Calculated properties

## Ti4PdPt3Sn4 (P-43m)
hybrid DFT (HSE06) results
calculated E_gap: 1.1 eV

## Ga5AlN6 (P3m1), -0.5% uniaxial strain along [11-20]
DFT-PBEsol results
harmonic mean of the directional hole effective masses: 0.522 m_e
strain-induced change in total energy: 0.266 meV per atom
σ (uniaxial, tension positive): -1.443 GPa

## ordered InAs0.5Sb0.5 (P-4m2), -2.25% (100) biaxial strain, out-of-plane dimension fixed
DFT (r2SCAN) results
average nearest-neighbor distance ⟨d_NN⟩: 2.671 Å
minimum first-shell coordination distance d_min of As: 2.636 Å
longest center-to-vertex distance in the As coordination polyhedron: 2.650 Å

## alpha-LiAlO2 (R-3m)
PBE+D3 results
calculated lowest direct band-gap energy E_dir: 6.595 eV

## KLaSiS4 (P21/m)
vdW-DF-C09 results
remark: doubtful
harmonic mean of the directional hole effective masses: 0.592 m_e

## fcc Ti
EAM (force field) results
bulk modulus B: 99 GPa
observed: Ti (phase not stated): bulk modulus 109.4 GPa (100 K, isothermal)

## L12 PdCu3 (Pm-3m), -1% biaxial strain in the (001) plane
PET-OMat-S (machine-learned potential) results
strain-induced change in total energy: 1.254 meV per atom
direction-averaged in-plane stress σ_ip (positive for tension): -1.625 GPa

## ordered GaTe0.25Se0.75 (P3m1)
PBE+D3(BJ) results
stiffness matrix element C13: 10.71 GPa
stiffness matrix element C33: 38.44 GPa
stiffness matrix element C44: 9.62 GPa
isotropic Poisson ratio (VRH): 0.248

## tetragonal TlInTe2 (I4/mcm)
DFT-PBE results
volume: 35 Å^3/atom
observed: volume 32.38 Å³/atom (diffraction)

## antiperovskite Mn3AlN (Pm-3m)
DFT-PBE results
DOS within ~0.2 eV of E_F: 0.631 states/eV per atom
near-E_F spin polarization: -25.25 %
largest on-site spin moment: 1.008 μ_B

## KLaHf2O6 (P4/mmm)
SCAN results
remark: doubtful
harmonic mean of the directional hole effective masses: 1.579 m_e

## Fe2MnPd2Ni3 (Pmm2)
PET-OMat-S (machine-learned potential) results
remark: not the ground state
ΔE_f: -0.1 eV/atom